First-principles data

- sodium bismuth oxide (Na$_3$BiO$_4$) [I$\bar{4}$2m], (100) facet, 5.2 Å thick film: DFT-r2SCAN electron affinity 3.84 eV
- yellow thallium iodide, isolated sheet, number of layers: 3: DFT (LDA) electron affinity 3.16 eV; vs experimental value: TlI (Cmcm): electron affinity = 3 eV (p-type)
- Mo$_3$Se$_2$S$_4$, V$_{\mathrm{Se}}$[0] center in a sheet, 36-atom supercell: vdW-DF2 electron affinity 4.77 eV
- LiNbO3 [C2/c], (001) surface, 19.6 Å film: r2SCAN+D3(BJ)-ATM electron affinity 3.28 eV; vs experimental value: LiNbO3 (R3c): electron affinity = 1.5 eV
- Ga$_3$AsSb$_2$ (100) surface [Imm2], 8.4 Å thick film: RPBE electron affinity 3.78 eV
- zinc-blende indium phosphide (110) surface [F$\bar{4}$3m], 8.3 Å thick film: HSE06@PBE electron affinity 3.64 eV; vs experimental value: electron affinity = 4.4 eV ((110) face, derived from the photoelectric threshold)
- WSe$_2$ (tungsten diselenide), isolated sheet: DFT-r2SCAN electron affinity 3.69 eV
- Cd$_2$V$_2$O$_7$ (cadmium pyrovanadate) [C2/m], (110) facet, 5.5 Å thick film: DFT-PBE electron affinity 4.70 eV
- indium aluminum oxide (InAlO$_3$) [R3c], (11$\bar{2}$0) facet, 5.2 Å thick film: HSE06@PBE electron affinity 4.52 eV
- PtS2 [P-3m1], sheet, 3 layers: DFT-HSE06 electron affinity 4.73 eV
- 4H-tin disulfide, isolated sheet, number of layers: 4: TPSS electron affinity 5.32 eV; vs experimental value: SnS2 (P-3m1): electron affinity = 4.2 eV
- indium gallium arsenide (InGaAs$_2$), slab cut parallel to the (100) plane, t$_{film}$ ≈ 12 Å, surface ∥ parent {11-20}_hex: DFT-HSE06 electron affinity 3.73 eV
- sellaite (magnesium fluoride), (001) facet, 4.6 Å thick film: DFT-PBEsol electron affinity 1.84 eV
- wolframite indium tantalate (001) surface, 10.3 Å thick film: DFT-PBEsol electron affinity 4.01 eV
- cubic GeTe [Fm-3m], (100) surface, 12.0 Å film: DFT-PBEsol electron affinity 3.79 eV; vs experimental value: GeTe (R3m): electron affinity = 4.2 eV (2e+20 carriers per cm³, from Al-Al2O3-GeTe junction, tunnelling)
- GaAlP2 [R3m], (11-20) surface, 7.8 Å film: DFT-PBEsol electron affinity 4.32 eV
- SrAgSeF (100) surface [P4/nmm], 8.4 Å thick film: DFT-PBE electron affinity 2.94 eV
- diamond cubic Si [Fd-3m], (111) surface, 15.7 Å film, hydrogen-capped: DFT-PBEsol electron affinity 3.92 eV
- β-tin nitride (0001) surface, 6.9 Å thick film: LAK electron affinity 5.52 eV
- scheelite-type zirconium silicate (001) surface, 10.6 Å thick film: DFT (LDA) electron affinity 3.78 eV
- layered perovskite KLaTiO$_4$ (100) surface, 9.5 Å thick film: r2SCAN+rVV10 electron affinity 1.71 eV
- anatase-type zirconia (001) surface, 5.3 Å thick film: optB88-vdW electron affinity 2.45 eV; vs experimental value: ZrO2 (phase not stated): electron affinity = 2.07 eV
- CuInSSe (11$\bar{2}$0) surface [P3m1], 6.0 Å thick film: WC electron affinity 4.63 eV
- gallium aluminum nitride (GaAlN$_2$) [Pmn2$_1$], (100) facet, 7.9 Å thick film: DFT-PBEsol electron affinity 3.57 eV